Calculated properties

Ta3C2 in P63/mmc was studied in PET-OMat-S (machine-learned potential), where its average volume per atom equals 13.4 A^3/atom.
Within DFT (PBEsol), Ga2InP3 in P63mc is found to have an average volume per atom of 22.1 A^3/atom.
GaIn2P3 in Imm2 (-0.8% uniaxial strain along [010]) was studied in PET-OMAD-S (machine-learned potential), where its average volume per atom equals 23.4 A^3/atom.
Within EAM (force field), PdNi2Co in I-4m2 is found to have an average volume per atom of 12.1 A^3/atom.
Within optB88-vdW, HfTiZr2O8 in P-42m is found to have an average volume per atom of 11.0 A^3/atom.
Within DFT (PBE), GaP in P63/mmc is found to have an average volume per atom of 17.3 A^3/atom. Measurements on GaP (F-43m) find a volume of 20.24 Å³/atom (diffraction).
Within PET-OMat-S+D3(BJ) (machine-learned potential), InGa3TeSe3 in P3m1 (+1% uniaxial strain along [11-20]) is found to have an average volume per atom of 27.1 A^3/atom.
Pt2Pd3Ge2Sn3 in P3m1 (at 2 GPa) was studied in optB88-vdW, where its average volume per atom equals 21.1 A^3/atom.
Hf2ZrRuN4 in Pmmm (-0.8% biaxial strain in the (001) plane) was studied in PET-MAD-S 1.6 (machine-learned potential), where its average volume per atom equals 11.2 A^3/atom.
Within DFT (LDA), Ga3Y in Pm-3m is found to have an average volume per atom of 18.0 A^3/atom.
Sb2Se2Te in R-3m (+1% biaxial strain in the (0001) plane) was studied in PBE+D3(BJ), where its average volume per atom equals 28.1 A^3/atom. Experimentally, unstrained Sb2Se2Te (R3m) has a volume of 28.79 Å³/atom (diffraction).
WGeO4 in I-4m2 was studied in PET-OMAD-S (machine-learned potential), where its average volume per atom equals 13.8 A^3/atom.
Ru2PbSrO6 in I-42m was studied in DFT (PBEsol), where its average volume per atom equals 12.0 A^3/atom.
Within DFT (r2SCAN), TaTi2HfSi8 in Pm (at 4 GPa) is found to have an average volume per atom of 14.5 A^3/atom.
TaBiBa2Se6 in Fm-3m was studied in DFT (PBEsol), where its average volume per atom equals 29.8 A^3/atom.
Within SevenNet-l3i5+D3(BJ) (machine-learned potential), CSi3O8 in R3m is found to have an average volume per atom of 15.2 A^3/atom.
Ta3Zr2N5 in R-3m (at 20 GPa) was studied in DFT (PBEsol), where its average volume per atom equals 10.3 A^3/atom.
Within DFT (PBE), TiWTa in P3m1 is found to have an average volume per atom of 17.6 A^3/atom.
Within DFT (PBE), Ni6Si2Ge in P-6 (at 15 GPa) is found to have an average volume per atom of 10.7 A^3/atom.
KGaF4 in I-4m2 was studied in DFT (PBEsol), where its average volume per atom equals 15.8 A^3/atom. Measurements on KGaF4 (Pnma) find a volume of 14.56 Å³/atom (diffraction).
BiCa4SbO in I4mm was studied in MACE-MPA-0 (machine-learned potential), where its average volume per atom equals 26.9 A^3/atom.
Pb3Si5 in C222 was studied in DFT (r2SCAN), where its average volume per atom equals 22.2 A^3/atom.
Within MACE-MPA-0 (machine-learned potential), Bi4MoFeCa2 in P-4m2 is found to have an average volume per atom of 26.7 A^3/atom.
Within SevenNet-0 (machine-learned potential), ordered Sn0.875Si0.125 in P3m1 (+0.75% biaxial strain in the (0001) plane) is found to have an average volume per atom of 34.4 A^3/atom.
Pb6OTe5 in C2/m (-2.4% biaxial strain in the (001) plane) was studied in GFN1-xTB (tight binding), where its average volume per atom equals 26.2 A^3/atom.
Sr5V2Cr3O14 in P1 was studied in PBE+U, where its average volume per atom equals 13.8 A^3/atom.
TlAu2Y in Fm-3m was studied in DFT (LDA), where its average volume per atom equals 20.3 A^3/atom.
Within PET-MAD-S 1.6 (machine-learned potential), TaNbAsP in Imm2 is found to have an average volume per atom of 16.7 A^3/atom.
Cu2Mn2AsSb in P4mm (-1.2% uniaxial strain along [001]) was studied in MACE-MPA-0 (machine-learned potential) (remark: not the ground state), where its average volume per atom equals 16.1 A^3/atom.
Within DFT (LDA), L12 MgAg3 in Pm-3m is found to have an average volume per atom of 16.3 A^3/atom. In the lab, MgAg3 (Pm-3m) shows a volume of 17.34 Å³/atom (diffraction).
ReZnPb2O6 in Fm-3m was studied in DFT (PBEsol) (remark: doubtful), where its average volume per atom equals 12.5 A^3/atom.
Within DFT (PBEsol), Nb2TaSbO10 in P4mm is found to have an average volume per atom of 18.7 A^3/atom.